First-principles data

compound & space group & case & theory & estimated energy of the first Ce³⁺ 4f–5d absorption band [eV] \\
\hline
Gd4Si2O7Se3 & I41/amd & - & PBEsol ΔSCF, scaled to measurement & 3.58 \\
Sc$_{6}$Ba$_{5}$O$_{14}$ & #36 & site: Ba2 & PBEsol ΔSCF, scaled to measurement & 3.33 \\
Sr$_{2}$P$_{2}$Se$_{6}$ & #14 & - & r2SCAN+U ΔSCF, scaled to measurement & 2.96 \\
scheelite SrWO4 & I41/a & - & r2SCAN+U ΔSCF, scaled to measurement & 3.74 \\